Calculated properties

At the vdW-DF-C09 level, the MoSi3C4 (11-20) surface (space group P3m1) (6.2 Å thick layer) (remark: doubtful: it includes the strain energy of another functional's geometry) shows a surface energy of 2.78 J/m². At the r2SCAN level, the (100) surface of α-PbO2-type GeO2 (space group Pbcn) (4.3 Å film) shows an electron affinity of 5.77 eV. At the r2SCAN level, the (010) surface of rammelsbergite (NiAs2) (space group Pnnm) (5.8 Å film) shows a work function of 4.75 eV. At the HSE06@PBE level, the CsNbF6 (11-20) surface (space group R-3) (12.0 Å thick layer) shows an ionization energy of 11.22 eV. According to LDA, the (100) surface of PtPdGeSi (space group Pmn21) (7.2 Å film) has a density of states within about 0.2 eV of the Fermi level of 0.394 states/eV per atom. At the PBEsol level, Sn substituting for Al (site 2 of 2) in InGa3Al2N6 (space group P3m1) (1 in 6) shows a lattice constant a of 3.230 Å, a lattice constant c of 15.93 Å, a mean distance from the doped site to its 4 nearest neighbours of 2.094 Å and a change in volume per atom of 2.413 %. At the r2SCAN level, tantalum substituting for vanadium (next to 4 C and 2 N) in V2CN (space group P4/mmm) (substituted fraction x = 1/16) shows a density of states within about 0.4 eV of the Fermi level of 0.644 states/eV per atom. At the PBEsol level, the NaSi2N3 (110) surface (space group Cmc21) (9.5 Å thick layer) shows an ionization energy of 4.50 eV. At the LDA level, L10 CoPt (space group P4/mmm) shows a density of states within about 0.4 eV of the Fermi level of 1.299 states/eV per atom, a spin polarisation near the Fermi level of -43.84 % and a largest spin moment on one atom of 1.716 μB. In experiments on CoPt (P4/mmm), the ordered moment is 1.7 μB (for Co, on a powder). According to r2SCAN, Ti substituting for Sc in ScInAlN3 (space group P-3m1) (1 in 8) has a lattice constant a of 3.115 Å, a lattice constant c of 15.27 Å, a mean distance from the doped site to its 6 nearest neighbours of 2.175 Å and a change in volume per atom of -0.625 %. According to optB88-vdW, indium substituting for silicon in Ti2SiGe (space group C2/m) (with 14.3% indium) has a density of states within about 0.4 eV of the Fermi level of 0.650 states/eV per atom. According to WC, Al substituting for Pt (site 2 of 3) in PdPtTe2 (space group Pm) (25% Al) has a density of states within about 0.4 eV of the Fermi level of 0.284 states/eV per atom.